Simulation summary

PBEsol0 run on A-type Lu2O3 finished: calculated band-gap energy = 6.19 eV; vs experimental value: Lu2O3 (Ia-3): band gap 5.5 eV (optical edge)
r2SCAN run on Zn2V2Se3S3 (Pm) finished: D(E) averaged from about 0.2 eV below to about 0.2 eV above E_F = 0.426 states/eV per atom, electron spin polarization in an energy window around E_F = 78.53 %, maximum local spin moment = 1.554 μB
r2SCAN+rVV10 run on Hf3RhFe2Al3 (P-62m) finished: formation energy per atom = -0.45 eV per atom
PET-OMat-S+D3(BJ) (machine-learned potential) run on C6H8N2O2 (P2_1/c), pressure: 6 GPa (remark: without LO-TO splitting) finished: highest-frequency Γ mode without LO–TO splitting = 3150 1/cm